Simulation summary

1. tetragonal Pb₂CsBr₅ (space group I4/mcm): revPBE theoretical band-gap energy 3.12 eV; vs lab value: optical gap = 3.4 eV (tetragonal layered, single crystal, UV-vis absorption)
2. Ce2O3 (space group P-3m1): PBE net spin moment 0.40 μB per atom
3. Sr₂V₃O₁₈Se₅ (space group Pnma), DFT+U geometry obtained with the r2SCAN functional: r2SCANh theoretical band-gap energy 3.24 eV
4. NaCl-type RbBr: PBE (remark: of the electrons alone, at long wavelengths) index of refraction (n) 1.57, birefringence 0.000; vs lab value: refractive index = 1.53 (wavelength 1-8 um)